First-principles data

Calculations on YLuO3 (yttrium lutetium oxide) (space group #156) (uniaxially strained by +2.4% along [0001]) with DFT-PBEsol yield a calculated direct gap E_g,dir of 4.303 eV.
With DFT-PBEsol, we obtain for KCsBrI (space group #99) ((100)-plane biaxial strain: -1%) an average volume per atom of 46.1 Å^3/atom.
With PET-MAD-S 1.6 (machine-learned potential), we obtain for ScInN2 (space group C2/m) (-1.2% uniaxial strain along [001]) an average volume per atom of 11.9 Å^3/atom.
Calculations on InFe3O6 (indium iron oxide) (space group #146) with PBEsol+U yield a maximum atom-resolved spin moment of 4.219 μB.
With DFT-PBE, we obtain for cubic strontium titanium oxide (space group #221) (uniaxially strained by +1.5% along [111]) a calculated VBM–CBM gap of 1.90 eV. When unstrained SrTiO3 (perovskite, Pm-3m) is measured, the band gap is 3.26 eV.
With DFT-PBE, we obtain for Ni4SiGe3 (space group #6) (sheared by +2.4% between the [001] and [100] axes) an electronic density of states near the Fermi level (within about 0.2 eV) of 0.284 states/eV per atom.
With DFT-r2SCAN, we obtain for GaN (gallium(III) nitride) ((0001)-plane biaxial strain: -2%) an average volume per atom of 11.0 Å^3/atom. Measurements on unstrained GaN (P63mc) find a volume of 11.52 Å³/atom (diffraction).
With DFT (LDA), we obtain for CsRb3Cl3I (space group #221) (uniaxially strained by +2% along [110]) a harmonic average of the effective mass of holes over crystal directions of 1.069 m_0, an elastic strain energy of 0.658 meV atom⁻¹ and a σ (uniaxial, tension positive) of 0.280 GPa.
Calculations on SnGeSe2 (space group #26) with r2SCAN+rVV10 (remark: without LO-TO splitting) yield a maximum zone-center phonon frequency (no LO-TO splitting) of 223 cm^-1.
Calculations on CdZnTe2 (cadmium zinc telluride) (space group #31) ((001)-plane biaxial strain: +2%) with MACE-MPA-0 (machine-learned potential) yield an average volume per atom of 34.1 Å^3/atom.
Calculations on tetradymite-type Sb2SeTe2 (space group #166) ((0001)-plane biaxial strain: +3%) with PBE+D3(BJ) yield an elastic strain energy of 12.16 meV atom⁻¹ and an average of the two in-plane principal stresses (tension taken as positive) of 2.137 GPa.
Calculations on VOF3 (vanadyl trifluoride) (space group #14) (+1.5% biaxial (010) strain at constant perpendicular cell length) with PBE+D3(BJ) yield a calculated VBM–CBM gap of 3.28 eV.
Calculations on Al2Zr4CN (space group #164) with DFT-PBE yield an E_f of -0.94 eV per atom.
Calculations on KCaI3 (space group P4/mbm) with DFT-r2SCAN yield an effective mass of electrons of 0.52 m_0.
Calculations on SnGeS2 (space group #123) with PET-OMAD-S (machine-learned potential) (remark: without LO-TO splitting) yield a maximum zone-center phonon frequency (no LO-TO splitting) of 164 cm^-1.
With DFT-r2SCAN, we obtain for HfTi3NbN5 (hafnium titanium niobium nitride) (space group #160) an electronic density of states near the Fermi level (within about 0.2 eV) of 0.397 states/eV per atom.
Calculations on SrHfO3 (strontium hafnium oxide) (space group #160) with DFT-HSE06 yield a calculated VBM–CBM gap of 5.35 eV. As measured, SrHfO3 (cubic perovskite, Pm-3m) has a band gap of 6.1 eV.
With DFT-HSE06, we obtain for ScGe2SbTe5 (space group #156) ((0001)-plane biaxial strain: +2.4%) a calculated direct gap E_g,dir of 0.625 eV.
Calculations on SnGe2Si3N8 (space group #6) with SevenNet-0 (machine-learned potential) (remark: without LO-TO splitting) yield a maximum zone-center phonon frequency (no LO-TO splitting) of 990 cm^-1.
Calculations on Pb2HfZrO6 (space group P4/mmm) with DFT (LDA) yield an average volume per atom of 13.7 Å^3/atom.
With DFT-PBEsol, we obtain for a sheet of MoSeTe (both in-plane lattice constants changed by -2.4%) a mean NN distance of 2.572 Å, a geometric thickness (center to center of the outermost atoms) of 3.538 Å, a shortest Se–X distance (X in the first shell) of 2.514 Å and a longest Se bond length in the first coordination shell of 2.514 Å.
Calculations on GaAs (gallium(III) arsenide) with DFT-PBE yield an average volume per atom of 24.0 Å^3/atom. Experimentally, GaAs (F-43m) has a volume of 22.59 Å³/atom (diffraction).
Calculations on MgHgZnTe3 (magnesium mercury zinc telluride) (space group #8) with HSE03 (remark: doubtful: it includes the strain energy of another functional's geometry) yield an energy relative to the P3m1 ordering with 33% unlike pairs of 1.305 meV atom⁻¹.
With PET-MAD-S 1.6 (machine-learned potential), we obtain for NaCl-type lanthanum monoselenide (remark: without LO-TO splitting) a maximum zone-center phonon frequency (no LO-TO splitting) of 169 cm^-1.